First-principles data

* RuPtGeSi (P21): PET-OMat-S (machine-learned potential) volume 14 Å³ per atom
* ordered WS1.5Se0.5 (Cm, #8), at 1 GPa: PET-OMat-S+D3(BJ) (machine-learned potential) volume 18 Å³ per atom
* C3HfSi2 (P3m1, #156): GGA-PBEsol volume 12 Å³ per atom
* CdO3S (P2_1/m, #11): SevenNet-0 (machine-learned potential) (remark: doubtful: it relaxed to a cell whose proportions differ from the given one's by over 8%) volume 14 Å³ per atom
* tetragonal CrB (I41/amd): CHGNet 0.3.0 (machine-learned potential) volume 8 Å³ per atom [measured: CrB (Cmcm): volume 8.55 Å³/atom (diffraction)]
* HfMo2N3 (Cm, #8): GGA-PBEsol volume 10 Å³ per atom
* Ag3Li4NaS4 (P-43m, #215), +1% (001) biaxial strain: GGA-PBE volume 19 Å³ per atom
* Ba2NbO6Sn (P4/mmm, #123), at 15 GPa: SevenNet-l3i5 (machine-learned potential) volume 13 Å³ per atom
* In3GaN4 (P-43m), +0.75% biaxial strain in the (001) plane: GFN1-xTB (tight binding) volume 16 Å³ per atom
* WMoSe4 (P3m1): rVV10 volume 21 Å³ per atom
* ordered PbZr0.5Ti0.5O3 (P4mm, #99): GGA-PBE volume 14 Å³ per atom
* HfO4Si (P-6m2, #187), -1.5% (0001) biaxial strain: PET-OMAD-S (machine-learned potential) volume 23 Å³ per atom [measured: unstrained HfO4Si (I41/amd): volume 10.73 Å³/atom (diffraction)]
* bcc Au: TPSS volume 18 Å³ per atom [measured: Au (Fm-3m): volume 16.96 Å³/atom (diffraction)]
* hexagonal InNi2 (P6_3/mmc, #194), at 2 GPa: GGA-PBE volume 14 Å³ per atom [measured: InNi2 (P63/mmc) at ambient pressure: volume 13.56 Å³/atom (diffraction)]
* MgPbBi2 (P4/mmm): GGA-PBEsol volume 28 Å³ per atom
* ScNi5 (P6/mmm), +1.2% biaxial strain in the (10-10) plane: GGA-PBE volume 13 Å³ per atom [measured: unstrained ScNi5 (P6/mmm): volume 12.34 Å³/atom (diffraction)]
* AgAs2BaFe (F222, #22): PET-OMat-S (machine-learned potential) volume 23 Å³ per atom
* LiNO3 (R-3c, #167), under uniaxial strain of +1.5% in the [11-20] direction: PET-MAD-S 1.6 (machine-learned potential) volume 10 Å³ per atom
* HfSeTe (P3m1, #156), at 2 GPa: PBE+D3(BJ) volume 25 Å³ per atom
* ordered Hf0.5Ti0.5NbN2 (P2/m, #10), under uniaxial strain of +2% in the [010] direction: PET-OMat-S (machine-learned potential) volume 11 Å³ per atom
* LuGaO3 (P63/mmc): PET-OMAD-S (machine-learned potential) volume 12 Å³ per atom
* Al3GaIn2P6 (Cm, #8), under uniaxial strain of -2% in the [010] direction: GFN1-xTB (tight binding) volume 23 Å³ per atom
* ordered Mg0.5Zn0.5In2N2F2 (F-43m, #216): GGA-PBE volume 15 Å³ per atom
* CuLaOS (P4/nmm, #129): MACE-MPA-0 (machine-learned potential) volume 17 Å³ per atom [measured: volume 17.00 Å³/atom (diffraction)]
* Ge6Nb5Ti5 (Amm2, #38), under uniaxial strain of +2.4% in the [100] direction: GGA-PBEsol volume 17 Å³ per atom
* SnMgO2 (P4mm), at 8 GPa: DFT-LDA volume 14 Å³ per atom
* F6KNb (P4_2/mcm, #132): SevenNet-l3i5 (machine-learned potential) volume 18 Å³ per atom [measured: F6KNb (P-4c2): volume 16.85 Å³/atom (diffraction)]
* S2Se3TeZn6 (Cm, #8), under uniaxial strain of -1.2% in the [010] direction: GGA-PBEsol volume 22 Å³ per atom
* Ge2Si3 (R3m), -1.2% biaxial strain in the (0001) plane: MACE-MPA-0 (machine-learned potential) volume 21 Å³ per atom
* NaAu2 (Fd-3m), at 2.5 GPa: PET-MAD-S 1.6 (machine-learned potential) volume 20 Å³ per atom [measured: NaAu2 (Fd-3m) at ambient pressure: volume 20.16 Å³/atom (diffraction)]
* BBa3O3P (P6_3/mmc, #194), +1% (0001) biaxial strain: GGA-PBEsol volume 22 Å³ per atom [measured: unstrained BBa3O3P (P63/mmc): volume 22.13 Å³/atom (diffraction)]
* WRe (R-3m), at 16 GPa: PET-MAD-S 1.6 (machine-learned potential) volume 15 Å³ per atom